DFT results

When LaYNb₂O₈ in C2, monoclinic is calculated with PBE (remark: doubtful), the electron effective mass m* is 1.39 m0.

When PbSnSTe in C2/m, monoclinic (uniaxially strained by +1% along [010]) is calculated with PET-MAD-S 1.6 (machine-learned potential), the strain energy per atom is 0.440 meV atom⁻¹ and the uniaxial tensile stress (negative in compression) is 0.474 GPa.

We ran LDA on W2SSe3 in P3m1 (remark: doubtful: it includes the strain energy of another functional's geometry) and found that its formation enthalpy is -0.71 eV/atom.

When fluorite-type magnesium difluoride is calculated with HSE06, the computed Eg (direct) is 9.411 eV. As measured, MgF2 (P42/mnm) has a band gap of 12.4 eV (reflectance).

We ran HSEsol on In₅PAs₄ in Cm, monoclinic and found that its computed Eg (direct) is 0.443 eV.

When In₃NPAs in Imm2, orthorhombic is calculated with PBEsol, the average volume per atom is 22.5 Å³ per atom.

When RuNiSi₂ in P2₁, monoclinic (uniaxially strained by +0.8% along [001]) is calculated with PBEsol, the longest Si bond length in the first coordination shell is 2.918 Å and the mean transverse strain ε_trans is -0.247 %.

We ran PBEsol on a two-dimensional crystal of germanium monoselenide (GeSe) and found that its VBM depth below vacuum is 4.32 eV.

We ran GFN1-xTB (tight binding) on Ga₃Al₂P₅ in R3m, rhombohedral (remark: without LO-TO splitting) and found that its highest phonon wavenumber at q = 0 (without LO–TO splitting) is 404 cm^-1.

We ran PBE+U on Li₂Co₂Ge₂O₇ in Ama2, orthorhombic and found that its maximum local spin moment is 2.680 Bohr magnetons.

When Cd2SnO4 in Pbam is calculated with RPBE, the electron effective mass m* is 0.11 m0. Experiment gives Cd2SnO4 (phase not stated) an electron mass of 0.36 m_e (film, 7e+20 carriers per cm³, 298 K, degenerate n-type, sputtered, from real permittivity, optical Drude analysis).

We ran MACE-MPA-0+D3(BJ) (machine-learned potential) on CdCl2-type NiCl2 in R-3m and found that its average volume per atom is 20.8 Å³ per atom. Experiment gives it a volume of 20.31 Å³/atom (diffraction).